{"formula": "C40 NbSi2", "sg": "P6222", "xc": "DFT (r2SCAN)", "shear modulus [GPa]": 152, "Young's modulus [GPa]": 358, "measured": "shear modulus = 153.2 GPa (single crystal, resonant ultrasound spectroscopy), Young's modulus = 362.8 GPa"}
{"formula": "Hf2MgS4", "sg": "Fd-3m", "xc": "DFT (r2SCAN)", "energy of formation [eV per atom]": -1.7}
{"formula": "In2Bi3", "sg": "I-43d", "xc": "DFT (r2SCAN)", "width of the hyperbolic range of photon energy [eV]": 0.00, "chroma C*": 4, "lightness L*": 89, "redness a*": -2, "yellowness b*": 3, "least plasma energy over polarisations [eV]": 2.76}
{"formula": "B2CS", "sg": "I-42d", "xc": "strained cells' levels (r2SCAN, without spin-orbit coupling)", "holes' deformation potential [eV]": 3.6}